Computed values

Crystal & Symmetry & System & experiment & Functional & Remark & Result \\
\hline
AlCoMn2 & P4mm & - & - & GGA-PBEsol & doubtful & formation energy -0.3 eV/atom \\
palmierite-type strontium orthovanadate & - & - & - & HSE06+BSE & - & binding energy of the lowest direct exciton 1.973 eV; energy of the lowest bright exciton 3.678 eV; refractive index at 589 nm with excitons 1.974 \\
Zn2LaBaSr8 & I4/mmm & - & - & HSE & - & volume 47 Å³/atom \\
BiCaBaH & P-6m2 & - & - & GGA-PBEsol & - & volume 28 Å³/atom \\
Pb6S2Se3Te & C2/m & - & - & HSE & - & calculated smallest direct gap 0.629 eV \\
CuPt & Pmmn & - & - & rMS-RPBEl & - & volume 13 Å³/atom \\
Na2KH3 & Immm & - & - & GGA-PBEsol & - & lowest optical phonon at the zone centre (negative if imaginary) 40.65 cm⁻¹; mean electronic relative permittivity 3.046; long-wavelength refractive index (mean over directions) 1.745 \\
Ag5Ti & P4/mmm & lattice parameters set to HfAg5 values & - & GGA-PBEsol & - & magnetic moment 0.2 μB/atom \\
Pt3PdSi2 & C222 & - & - & HSE12s & - & density of states within about 0.2 eV of the Fermi level 0.220 states/eV per atom \\
Nb2SrSe6 & C2/m & - & - & HSEsol & - & calculated smallest direct gap 1.175 eV \\
Ir3PtAl4 & Pmmm & - & - & HSE & - & volume 14 Å³/atom \\
B4PAsSb2 & R3m & +1% uniaxial strain along [11-20] & - & DFT-LDA & - & energy relative to the unstrained cell 1.156 meV/atom; uniaxial stress, positive in tension 2.495 GPa \\
Ga2In2P3As & Cmm2 & - & - & HSE & - & volume 24 Å³/atom \\
Ga3Y4In & P4/mmm & - & - & HSE & doubtful: it includes the strain energy of another functional's geometry & formation energy -0.6 eV/atom \\
TiSi3C4 & P-4m2 & - & - & GGA-PBEsol & - & bulk modulus 204 GPa \\
CdCuAg4 & C2/m & - & - & GGA-PBEsol & - & density of states within about 0.2 eV of the Fermi level 0.270 states/eV per atom \\
zinc-blende gallium mononitride & - & biaxial ε∥ = +2.4%, (110) plane & unstrained GaN (F-43m): highest zone-centre phonon 552 cm⁻¹ & r2SCAN+D4 & without LO-TO splitting & highest zone-center phonon 534 cm-1 \\
CaGeF6 & Fm-3m & - & - & DFT-LDA & - & bulk modulus 75 GPa \\
ReIr5 & Cmmm & +3% biaxial strain in the (001) plane, other dimensions held & - & GGA-PBEsol & without LO-TO splitting & highest zone-center phonon 180 cm-1 \\
SnAlSe3 & P-31m & - & - & rMS-RPBEl & doubtful: it includes the strain energy of another functional's geometry & formation energy -0.4 eV/atom \\
wurtzite GaP & P63mc & +3% biaxial strain in the (11-20) plane & - & rMS-RPBEl & doubtful: the cell may not be fully relaxed & energy relative to the unstrained cell 25.86 meV/atom; mean in-plane stress, positive in tension 5.339 GPa \\
RhIr2Te3S6 & C2/m & - & - & PET-OMAD-S (machine-learned potential) & - & shear modulus (Hill average) 23.51 GPa; Young's modulus (Hill average) 65.21 GPa; highest zone-centre vibration of the computed cell 390.4 cm⁻¹; Poisson's ratio (Hill average) 0.387; longitudinal speed of sound in a polycrystal 4.257 km/s; transverse speed of sound in a polycrystal 1.830 km/s \\
Zn2BeS3 & P3m1 & - & - & AK13 & - & electron effective mass 0.36 m_e \\
Al2Ga2P3N & P3m1 & - & - & GGA-PBEsol & - & calculated band gap 0.0 eV \\